compound  space group  method  volume per atom [Å3/atom]  experiment
MoSSe  #6  PET-MAD-S 1.6+D3(BJ) (machine-learned potential)  19.3  -
ordered Sn₀.₅Ge₀.₅N  #46  optB88-vdW  14.8  -
BaSrZrTiO₆  #82  PBE  13.8  -
potassium germanium iodide  #160  PET-OMAD-S (machine-learned potential)  40.5  -
MgCdAl₄O₈  #216  PBEsol  10.1  -
ZnGeS₃  #161  PBE+D3(BJ)  18.1  -
ScCo₂Si₂  #139  SevenNet-0 (machine-learned potential)  13.7  -
NiCu₆  #12  EAM (force field)  11.8  -
GeBiSbTe₄  #160  rVV10  33.4  -
Hf₃ZrSi₄C₈  #8  PBEsol  12.6  -
Si2N2O  Cmc21  PBEsol  12.0  volume 11.76 Å³/atom (diffraction)
Mg₆SiSnGe  #44  PBE+D3(BJ)  22.5  -